Computed values

vdW-DF3-opt2 predicts that Ti₂AlC MAX phase [No. 194] has an atomic volume of 13.8 Å³/atom.

optB88-vdW gives Ga4SnS7 [Pc] an atomic volume of 23.6 Å³/atom. When it is measured, the volume is 22.91 Å³/atom (293 K, diffraction).

BEEF-vdW gives zircon-type NdVO₄ an atomic volume of 15.0 Å³/atom. As measured, it has a volume of 14.39 Å³/atom (diffraction).

LAK predicts that WB4 [P63/mmc] has an atomic volume of 8.4 Å³/atom.

revPBE gives beta-LiAl [Fd-3m] an atomic volume of 16.4 Å³/atom.

HSEsol gives orthorhombic SiP [Cmc21] an atomic volume of 20.8 Å³/atom. In experiments on it, the volume is 20.64 Å³/atom (293 K, diffraction).

r2SCAN-L gives CaSiN2 [Pbca] an atomic volume of 12.0 Å³/atom. Measurements on it find a volume of 12.11 Å³/atom (150 K, diffraction).

revPBE+D3 predicts that K3YF6 [P21/c] has an atomic volume of 19.5 Å³/atom.

r2SCAN-L gives filled skutterudite CeRu₄P₁₂ an atomic volume of 15.6 Å³/atom.

r2SCAN+rVV10 gives Ir3Ge7-type Mo₃Sb₇ an atomic volume of 22.0 Å³/atom.

rev-vdW-DF2 gives CdP4 [P21/c] an atomic volume of 20.6 Å³/atom. Experimentally, it has a volume of 20.67 Å³/atom (diffraction).

HSE06+D3 predicts that CaC2-type KO₂ has an atomic volume of 16.7 Å³/atom. In the lab, it shows a volume of 18.16 Å³/atom (diffraction).

DFT (r2SCAN) gives orthorhombic SiSe₂ an atomic volume of 30.6 Å³/atom. Experimentally, it has a volume of 28.28 Å³/atom (diffraction).

r2SCAN+rVV10 predicts that Nb₄AlC₃ [No. 194] has an atomic volume of 12.9 Å³/atom.

r2SCAN+D4 gives dimorphite (As₄S₃) an atomic volume of 26.9 Å³/atom. Experimentally, it has a volume of 26.08 Å³/atom (diffraction).

DFT (r2SCAN) predicts that chalcopyrite CuAlTe₂ has an atomic volume of 27.6 Å³/atom.

revPBE gives HoIr [No. 221] an atomic volume of 20.2 Å³/atom. In experiments on it, the volume is 19.36 Å³/atom (diffraction).

AM05 gives ErBiW₂O₉ [No. 62] an atomic volume of 13.6 Å³/atom. When ErBiW2O9 (Pnma) is measured, the volume is 13.79 Å³/atom (293 K, diffraction).

HSE06+D3 gives rutile MnF₂ [No. 136] (remark: D3 may have made this false) an atomic volume of 13.0 Å³/atom. As measured, it has a volume of 13.11 Å³/atom (diffraction).

OFR2 gives CsCl-type RuAl an atomic volume of 13.2 Å³/atom. Experiment gives RuAl (Pm-3m) a volume of 13.39 Å³/atom (diffraction).

DFT (PBEsol) gives SnP₂S₆ [No. 146] an atomic volume of 22.9 Å³/atom.

revPBE gives Sr₂AlNbO₆ [No. 225] an atomic volume of 12.3 Å³/atom.

DFT (PBE) gives Y2C electride [R-3m] an atomic volume of 23.0 Å³/atom. Experimentally, Y2C (R-3m) has a volume of 22.71 Å³/atom (diffraction).

BLYP predicts that MnAl₂O₄ spinel [No. 227] has an atomic volume of 10.3 Å³/atom.

DFT (PBEsol) gives AlB2-type YB₂ an atomic volume of 11.8 Å³/atom. Measurements on it find a volume of 11.98 Å³/atom (diffraction).

vdW-DF3-opt2 gives hexagonal close-packed Tm an atomic volume of 29.0 Å³/atom. In the lab, it shows a volume of 30.27 Å³/atom (diffraction).

r2SCAN-L gives δ-NbNi₃ an atomic volume of 12.2 Å³/atom. Measurements on it find a volume of 12.44 Å³/atom (diffraction).

hybrid DFT (HSE06) predicts that cubic perovskite CsCaCl3 [Pm-3m] has an atomic volume of 32.2 Å³/atom.

RPBE gives SrB₄O₇ [No. 31] an atomic volume of 8.9 Å³/atom. In experiments on it, the volume is 8.37 Å³/atom (diffraction).

DFT (PBEsol) predicts that pyrite-type SiP₂ has an atomic volume of 15.4 Å³/atom. Experiment gives it a volume of 15.36 Å³/atom (diffraction).

RPBE predicts that CsDyZnTe₃ [No. 63] has an atomic volume of 40.3 Å³/atom. In experiments on it, the volume is 35.46 Å³/atom (153 K, diffraction).

PBE0 gives Bi4GeTe7 [P-3m1] an atomic volume of 34.8 Å³/atom.